First-principles data

According to PBE+D3(BJ), a substitutional Sb impurity at the Pt site (Sb(Pt)) in ZrPtSe4 (space group P-3m1) (substituted fraction x = 1/4) has a substitution energy E_sub of 0.68 eV.

At the MACE-MPA-0 (machine-learned potential) level, a substitutional Al impurity at the Sn site (Al(Sn)) in SnSe2 (space group I41/amd) (substituted fraction x = 1/8) shows a substitution energy E_sub of -0.66 eV.

At the AM05 level, CoRhAl (11-20) (space group P3m1) (film 4.0 angstroms in thickness) shows a work function φ of 3.98 eV.

According to PBEsol, Cd substituting for Ga in GaAl3O6 (space group R3) (1 in 4) has a total magnetic moment per cell of 0.999 μ_B and a maximum site-projected spin moment of 0.102 μ_B.

According to PBEsol, a neutral O vacancy in Sr2TiNbO6 (space group Fm-3m) (30-atom cell, from the pure elements) has an E_f of 6.36 eV.

According to PBE, TaNbO5 (space group P2/m) has a formation energy from the elements of -2.73 eV per atom.

According to rev-vdW-DF2, a neutral missing P atom (v(P)) in PtPBr (space group P3m1) (periodic cell with 27 atoms) (remark: doubtful) has a DOS near EF (about ±0.4 eV) of 0.368 states/eV per atom.

According to PBEsol, a neutral missing In atom (v(In)) (next to 1 P and 3 Sb) in In2PSb (space group P3m1) (periodic cell with 36 atoms) (remark: doubtful) has a DOS near EF (about ±0.4 eV) of 0.200 states/eV per atom.

At the PBEsol level, CdMg3Zn2O6 (space group P1) shows a CBM effective mass of 0.25 mₑ.

At the LDA (VWN) level, a sheet of ZrTe2 (space group P-3m1) (3 layers) shows a DOS near EF (about ±0.2 eV) of 0.338 states/eV per atom.

At the r²SCAN level, the (11-20) surface of In3Al2AsSb4 (space group R3m) (6.7 Å film) (remark: doubtful: it includes the strain energy of another functional's geometry) shows a surface formation energy of 0.50 J/m2.

According to r²SCAN, TiNbO4 (space group P-421m) has a maximum site-projected spin moment of 0.404 μ_B.

At the PBE level, tetragonal AgInSe2 (1 1 0) (film 8.8 angstroms in thickness) shows an average nearest-neighbor distance of 2.588 Å, a slab thickness d between the centres of the outermost atoms of 7.508 Å and a shortest interatomic distance d_min of 2.522 Å.

At the LDA level, an ultrathin sheet of rhombohedral Bi2Se3 (space group R-3m) (3 ML) shows a calculated minimum direct energy gap of 0.380 eV. When Bi2Se3 (tetradymite-type, 6 quintuple layers, R-3m) is measured, the optical gap is 0.5 eV (few layers, film, 6 layers, optical absorption).

At the PBE level, fcc Co (1 1 0) (film 4.9 angstroms in thickness) (remark: doubtful) shows a surface formation energy of 2.99 J/m2. Experiment gives Co (Fm-3m) a mean surface energy of 2.282 J/m² (high temperature, near melting point).

At the MACE-MPA-0 (machine-learned potential) level, the (110) surface of L10 PdPt (space group P4/mmm) (5.8 Å film) shows a surface formation energy of 1.81 J/m2.